Computed values

- Cd6MgSe3Te4 (R3m): HSE06 hybrid DFT mass density 5.318 g/cm3, ⟨d_NN⟩ 2.715 Å, cell parameter a 4.504 Å, unit cell dimension c 77.09 Å, Mg-site bond length averaged over the 4 nearest neighbours 2.725 Å
- Sn3Se4Te2 (P-3m1): DFT-LDA (remark: doubtful: it relaxed to a cell whose proportions differ from the given one's by over 8%) mean atomic volume 25.8 Å³/atom
- AlPbO3 (P-31m), uniaxial strain ∥ [11-20]: +1%, transverse dimensions constant: HSE06 hybrid DFT calculated energy band gap 1.35 eV
- BaSrMo2O8 (Pm), biaxial ε_∥ = +1.6%, (100) plane: r2SCAN meta-GGA calculated energy band gap 4.24 eV [lab value: BaSrMo2O8 (alloy, I41/a): band gap 4.71 eV (nanostructure, UV-visible absorption)]
- PtGe2 (Fm-3m): WC min. optical phonon freq. at Γ (imag. as negative) 163.1 cm^-1
- In2AlPSb2 (I-4m2): r2SCAN meta-GGA mass density 4.908 g/cm3, ⟨d_NN⟩ 2.638 Å, cell parameter a 4.388 Å, unit cell dimension c 18.67 Å, Al-site bond length averaged over the 4 nearest neighbours 2.670 Å
- GeSi7 (Cmm2), in the unit cell of SnSi7: DFT (PBEsol) calculated energy band gap 0.00 eV
- Fe2Pt (Cmmm): r2SCAN meta-GGA (remark: without LO-TO splitting) highest-frequency Γ mode without LO–TO splitting 263 cm^-1